Q: What does r2SCAN, at 300 K with vibrations give for CuBe2AlO4 (P-3m1)?
A: The V(300 K) from r2SCAN with phonon contributions is 8.41 A^3/atom.

Q: What does r2SCAN, at 300 K with vibrations give for YAlO3 perovskite?
A: The V(300 K) from r2SCAN with phonon contributions is 10.29 A^3/atom.
Measurements on YAlO3 (P63/mmc) find a volume of 12.34 Å³/atom (diffraction).

Task: estimate the r2SCAN, at 300 K with vibrations result for CoO2 (Pbcn).
Answer: V(300 K) from r2SCAN with phonon contributions 8.47 A^3/atom
Experiment gives CoO2 (Cm) a volume of 10.12 Å³/atom (diffraction).

Task: estimate the r2SCAN, at 300 K with vibrations result for Cu6SnSb (P-6m2).
Answer: V(300 K) from r2SCAN with phonon contributions 14.57 A^3/atom